Zn₃Y₂ (Cmcm) was studied in r2SCAN, where its volume equals 21.4 Å³ per atom.
RhY₃Ge₂ (Pnma) was studied in r2SCAN, where its volume equals 23.1 Å³ per atom.
LaCaRbCl₆ (P-31c) was studied in r²SCAN+rVV10, where its volume equals 33.8 Å³ per atom.
Within r²SCAN+rVV10, La6AsTe5 (C2/m) is found to have a volume of 33.0 Å³ per atom.
Within r2SCAN, Mg3AuGa (C2/m) is found to have a volume of 19.7 Å³ per atom.
Within r²SCAN+rVV10, Ru2BrCl5 (Pmmn) is found to have a volume of 22.9 Å³ per atom.
HfCeLi₂Se₄ (P2/m) was studied in r2SCAN, where its volume equals 22.5 Å³ per atom.
NiPtCuZn (F-43m) was studied in r2SCAN, where its volume equals 12.6 Å³ per atom.
Within r2SCAN, Cs₄CmO₅ (I4) is found to have a volume of 24.4 Å³ per atom.
Within r²SCAN+rVV10, lead bromide chloride (R-3m) is found to have a volume of 32.8 Å³ per atom.
SrTa4S8 (C2/m) was studied in r2SCAN, where its volume equals 22.9 Å³ per atom.
Within r2SCAN, Ti6GeN (R-3m) is found to have a volume of 15.2 Å³ per atom.
Zn₂Au₃Ti (P4/mmm) was studied in r2SCAN, where its volume equals 16.1 Å³ per atom.
Within r²SCAN+rVV10, C₁₄H₆Dy₂K₂O₁₈ (P-1) is found to have a volume of 11.4 Å³ per atom. When C14H6Dy2K2O18 (P-1) is measured, the volume is 11.81 Å³/atom (293 K, diffraction).
Within r2SCAN, Ga₄Rh₂NiCa (R-3m) is found to have a volume of 16.5 Å³ per atom.
RhNiCaSi₂ (I-4m2) was studied in r2SCAN, where its volume equals 15.8 Å³ per atom.
Within r²SCAN+rVV10, NbAgRbBr₆ (P-31c) is found to have a volume of 34.2 Å³ per atom.
GaBa₂SbN (P2₁/m) was studied in r²SCAN+rVV10, where its volume equals 28.5 Å³ per atom.
CoCu₃K₂F₁₂ (P-1) was studied in r²SCAN+U, where its volume equals 13.7 Å³ per atom.
Within r²SCAN+rVV10, TlFr₅Br₆ (C2/m) is found to have a volume of 47.2 Å³ per atom.
Within r²SCAN+rVV10, C₄H₅AgN₄S₂ (P-1) is found to have a volume of 12.2 Å³ per atom. Measurements on it find a volume of 13.21 Å³/atom (293 K, diffraction).
Within r2SCAN, GaCu₄Y₂Ge₃ (P-4m2) is found to have a volume of 16.6 Å³ per atom.
AgPt₂Y (I4/mmm) was studied in r2SCAN, where its volume equals 18.1 Å³ per atom.
Within r2SCAN, AlAuTi₂ (P4/mmm) is found to have a volume of 16.6 Å³ per atom.